[HSE] monoclinic ScAgS2 [Cm]: computed smallest direct band-gap energy E_g,dir = 2.03 eV
[HSE] Pb2HgO2I2 [C2/m]: computed smallest direct band-gap energy E_g,dir = 2.86 eV
[HSE] GaN: computed smallest direct band-gap energy E_g,dir = 3.21 eV, D_calc = 6.11 g/cc, decomposition energy ΔE_d (compound minus competing phases) = -554 meV atom⁻¹ [expt.: band gap 3.5 eV (wurtzite), density 6.15 g/cm³ (wurtzite, 300 K)]
[HSE] TlNbOCl4 [C2]: computed smallest direct band-gap energy E_g,dir = 2.97 eV
[HSE] orthorhombic NiDy2BaO5 [Immm] (remark: 4f levels left out): computed smallest direct band-gap energy E_g,dir = 3.83 eV
[HSE] rhombohedral ThCuON [R3m]: computed smallest direct band-gap energy E_g,dir = 3.21 eV
[HSE] Zn3Be2Te5 [Imm2]: computed smallest direct band-gap energy E_g,dir = 2.86 eV, D_calc = 5.40 g/cc [expt.: Zn3Be2Te5 (alloy, F-43m): smallest direct gap 2.97 eV (film, doped, 295 K, optical absorption edge)]
[HSE] rhombohedral SnCaSe2 [R-3m]: computed smallest direct band-gap energy E_g,dir = 1.45 eV